cubic NiAgIn (F-43m, cubic); PBEsol; frequency of the lowest Γ-point optical mode (negative values denote imaginary frequencies) 132.6 cm⁻¹; total EPC strength λ 0.256; electronic mean free path ℓ at room temperature 16.08 nm
monoclinic TaTiHf3NbSi4 (Pm, monoclinic); PET-OMat-S (machine-learned potential); transverse elastic wave velocity in the polycrystal 3.266 km s⁻¹; Debye temperature derived from elastic moduli 420.4 K
Cd2Sn2PSb3 (C2); HSE06; harmonic average of the effective mass of holes over crystal directions 0.056 m0
tetragonal CuHg2BS4 (I-4, tetragonal), +1.5% uniaxial strain along [100], other dimensions held; PBEsol; energy difference ΔE with respect to the unstrained lattice 1.495 meV per atom; tension-positive uniaxial stress 1.688 GPa
Cu2ZnSiS2Se2 (Fmm2), -1% biaxial strain in the (001) plane; r2SCAN; energy difference ΔE with respect to the unstrained lattice 1.225 meV per atom; average in-plane normal stress (+ tensile, − compressive) -1.025 GPa
orthorhombic Y2NiAg (Amm2, orthorhombic), on the lattice of Y2PtAg; r2SCAN; mean distance to the closest neighbouring atom 2.888 Å; Ni-site bond length averaged over the 9 nearest neighbours 2.979 Å
moissanite-6H (SiC), at 5 GPa; r2SCAN; cell volume per atom 10 A^3/atom [experiment: SiC (6-layer polytype, P63mc) at ambient pressure: volume = 10.36 Å³/atom (diffraction)]
hexagonal Sr2Ag2PAs (P-6m2, hexagonal), at 4 GPa; HSE06; volume change -6.427 %
monoclinic Cu2MnSiS3Te (Cm, monoclinic); HISS (remark: not the ground state); harmonic average of the effective mass of holes over crystal directions 0.716 m0; maximum local spin moment 4.542 μ_B
trigonal SrAlSi2 (P-3m1, trigonal); PBEsol (remark: doubtful); D(E) averaged from about 0.2 eV below to about 0.2 eV above E_F 0.225 states/eV per atom
monoclinic RbAgSeTe2 (C2/c, monoclinic); r2SCAN; cell parameter a 7.028 Å; length of lattice vector b 11.17 Å; length of lattice vector c 8.703 Å; calculated density 5.254 g cm⁻³; mean distance to the closest neighbouring atom 2.882 Å; β angle of the conventional unit cell 102.5 deg
Mg5SSe4 (Immm), at 6 GPa; PBEsol; cell volume per atom 18 A^3/atom